Computed values

DFT-r2SCAN gives SrAs [P63/mmc] an energy of formation of -1.3 eV/atom.
r2SCAN+rVV10 predicts that LaTaO₄ (lanthanum tantalate) [Pbcm] has an energy of formation of -3.5 eV/atom.
DFT-r2SCAN gives MnNiAsP [P3m1] an energy of formation of -0.4 eV/atom.
r2SCAN+rVV10 gives K2PtBr4 [P4/mmm] an energy of formation of -1.3 eV/atom. Measurements on it find a formation enthalpy of -915.2 kJ/mol (298.15 K, National Bureau of Standards selected thermochemical value).